B2 MgLa [Pm-3m] by PBE+D3(BJ) → volume 29.6 A^3/atom [experiment: volume = 31.17 Å³/atom (diffraction)]
wurtzite SiGe [P63mc], +1% uniaxial strain along [1-100] by PW91 → volume 22.2 A^3/atom
HfRuSi$_{4}$ [Amm2], P = 4 GPa by PET-OMAD-S (machine-learned potential) → volume 14.0 A^3/atom
zinc-blende InAs [F-43m], +2.25% biaxial strain in the (110) plane by SevenNet-l3i5 (machine-learned potential) → volume 30.5 A^3/atom [experiment: unstrained InAs (F-43m): volume = 27.79 Å³/atom (diffraction)]
MnO$_{6}$Sr$_{2}$V [P4/mmm] by PBEsol → volume 11.0 A^3/atom
AlGaMg$_{2}$O$_{8}$Sc$_{2}$ [Pm] by PET-OMat-S (machine-learned potential) → volume 11.3 A^3/atom
Al$_{2}$As$_{2}$Ga$_{2}$PSb [Aem2] by r2SCAN → volume 23.6 A^3/atom
HfN$_{2}$Zr [P4/mmm] by PET-OMAD-S (machine-learned potential) → volume 11.6 A^3/atom
CoGeRuSi [P4mm], (110) in-plane biaxial strain of -1% by MACE-MPA-0 (machine-learned potential) → volume 13.0 A^3/atom
frohbergite (FeTe$_{2}$), +1% uniaxial strain parallel to [010] by PBEsol → volume 20.5 A^3/atom [experiment: unstrained FeTe2 (Pnnm): volume = 21.44 Å³/atom (diffraction)]
In4O4SeS [P-6m2], +1% biaxial strain in the (0001) plane by LDA → volume 15.0 A^3/atom
BiC$_{2}$Nb [P6$_{3}$mc], P = 1 GPa by LDA → volume 18.1 A^3/atom
MoSnS2Se2 [P3m1] by rev-vdW-DF2 → volume 21.4 A^3/atom
B$_{4}$N$_{3}$P [P$\bar{6}$m2] by GFN1-xTB (tight binding) (remark: doubtful: it relaxed to a cell whose proportions differ from the given one's by over 8%) → volume 10.5 A^3/atom
CoO$_{2}$Pt delafossite by r2SCAN → volume 10.3 A^3/atom
NaAlH4 [I41/a] by PET-MAD-S 1.6 (machine-learned potential) → volume 11.4 A^3/atom [experiment: volume = 11.92 Å³/atom (diffraction)]